{"formula": "Ba2SnO4", "sg": "Pbam, no. 55", "xc": "HSE06", "density [g/cm3]": 6.481, "average nearest-neighbour interatomic distance [Å]": 2.245, "unit cell dimension a [Å]": 6.432, "unit-cell edge length b [Å]": 10.58, "c-axis lattice parameter [Å]": 3.443, "Sn-site bond length averaged over the 6 nearest neighbours [Å]": 2.145, "experiment": "Ba2SnO4 (I4/mmm): density = 6.4 g/cm³ (nanostructure, experimental, nanocrystalline powder, hydrostatic in toluene)"}
{"formula": "Ca3Sn2Cu2As4", "sg": "P-3m1", "xc": "HSE06", "remark": "without LO-TO splitting", "maximum zone-center phonon frequency (no LO-TO splitting) [cm-1]": 245}
{"formula": "Pt2Cu5Ni", "sg": "I4/mmm, no. 139", "case": "+2% (100) biaxial strain", "xc": "r2SCAN", "remark": "without LO-TO splitting", "maximum zone-center phonon frequency (no LO-TO splitting) [cm-1]": 254}
{"formula": "Cs2PdPt2Se4", "sg": "Fmmm", "xc": "LDA", "remark": "doubtful: it includes the strain energy of another functional's geometry", "formation energy [eV per atom]": -0.7}
{"formula": "BaPtP", "sg": "P-6m2", "xc": "WC+SOC", "near-Fermi-level density of states (DOS, window half-width ≈ 0.2 eV) [states/eV per atom]": 0.673, "⟨v_F⟩ [10⁵ m/s]": 4.128}
{"formula": "PdPt2Bi2", "sg": "R-3m", "case": "+1% biaxial strain in the (0001) plane", "xc": "LDA", "near-Fermi-level density of states (DOS, window half-width ≈ 0.2 eV) [states/eV per atom]": 0.430, "total energy per atom referenced to zero strain [meV atom⁻¹]": 2.158, "mean in-plane stress (negative in compression) [GPa]": 1.665}
{"formula": "Cu2InGaSe2Te2", "sg": "C2, no. 5", "case": "+1.5% (001) biaxial strain", "xc": "r2SCAN", "total energy per atom referenced to zero strain [meV atom⁻¹]": 3.830, "mean in-plane stress (negative in compression) [GPa]": 1.555}
{"formula": "InNbO4", "sg": "I-4m2, no. 119", "xc": "MS2", "remark": "doubtful: it includes the strain energy of another functional's geometry", "formation energy [eV per atom]": -2.2}
{"formula": "NbWMoSi6", "sg": "Fmm2, no. 42", "xc": "PBEsol", "remark": "without LO-TO splitting", "maximum zone-center phonon frequency (no LO-TO splitting) [cm-1]": 413}
{"formula": "Ga2In2TeS3Se2", "sg": "P1, no. 1", "xc": "HSE06", "density [g/cm3]": 4.508, "average nearest-neighbour interatomic distance [Å]": 2.360, "unit cell dimension a [Å]": 6.886, "unit-cell edge length b [Å]": 6.927, "c-axis lattice parameter [Å]": 7.073, "In-site bond length averaged over the 4 nearest neighbours [Å]": 2.586}
{"formula": "LiK2BiCl6", "sg": "R3, no. 146", "case": "same cell size and shape as LiAg2BiCl6", "xc": "r2SCAN", "average nearest-neighbour interatomic distance [Å]": 2.548, "K-site bond length averaged over the 6 nearest neighbours [Å]": 3.113}
{"formula": "CaCdVO4", "sg": "Cm, no. 8", "xc": "r2SCAN+D3(BJ)", "max. atomic spin moment m_s [Bohr magnetons]": 0.858}
{"formula": "TlCuHfSe3", "sg": "Cmcm, no. 63", "xc": "r2SCAN", "lowest optical phonon frequency at Γ (imaginary shown as negative) [cm-1]": 26.90, "average lattice thermal conductivity at room temperature [W/(m K)]": 0.913, "lattice thermal conductivity (κ_xx + κ_yy + κ_zz)/3 at room temperature with one isotope per element [W/(m K)]": 0.918}
{"formula": "Sn3SSe2", "sg": "C2/c, no. 15", "xc": "PET-OMat-S (machine-learned potential)", "V/N [Å3/atom]": 27}
{"formula": "CsInTe2", "sg": "I-4m2, no. 119", "xc": "r2SCAN", "unit cell dimension a [Å]": 4.492, "c-axis lattice parameter [Å]": 16.18, "density [g/cm3]": 5.117, "average nearest-neighbour interatomic distance [Å]": 3.105}
{"formula": "Ag3VSSe3", "sg": "R3m", "xc": "PET-OMAD-S+D3(BJ) (machine-learned potential)", "V/N [Å3/atom]": 25}
{"formula": "HfRuGa5", "sg": "P4/mmm, no. 123", "xc": "r2SCAN", "unit cell dimension a [Å]": 4.192, "c-axis lattice parameter [Å]": 6.649, "density [g/cm3]": 8.928, "average nearest-neighbour interatomic distance [Å]": 2.604}
{"formula": "Ca2Co3Au", "sg": "R-3m, no. 166", "xc": "PET-OMat-S (machine-learned potential)", "remark": "without LO-TO splitting", "maximum zone-center phonon frequency (no LO-TO splitting) [cm-1]": 231}
{"formula": "Ca4PAsBr2", "sg": "P2/m, no. 10", "xc": "LDA", "calculated E_gap [eV]": 1.4}
{"formula": "BaCu3Si", "sg": "R3m", "xc": "BEEF-vdW", "near-Fermi-level density of states (DOS, window half-width ≈ 0.2 eV) [states/eV per atom]": 0.329}
{"formula": "Al2Se5", "sg": "C2/m, no. 12", "case": "uniaxially strained by -3% along [010], zero transverse strain", "xc": "LDA", "lowest optical phonon frequency at Γ (imaginary shown as negative) [cm-1]": 54.23}
{"formula": "rhombohedral MoS2", "case": "under uniaxial strain of +1% in the [1-100] direction", "xc": "rVV10", "remark": "without LO-TO splitting", "maximum zone-center phonon frequency (no LO-TO splitting) [cm-1]": 439, "experiment": "unstrained MoS2 (P63/mmc): highest zone-centre phonon = 470 cm⁻¹ (300 K, infrared reflectivity)"}
{"formula": "Cs2AgIrCl6", "sg": "Fm-3m, no. 225", "xc": "MACE-MPA-0 (machine-learned potential)", "V/N [Å3/atom]": 28}
{"formula": "Mo2Ru3Ni", "sg": "P3m1, no. 156", "case": "under +2.25% shear between [11-20] and [1-100]", "xc": "OFR2", "near-Fermi-level density of states (DOS, window half-width ≈ 0.2 eV) [states/eV per atom]": 1.058}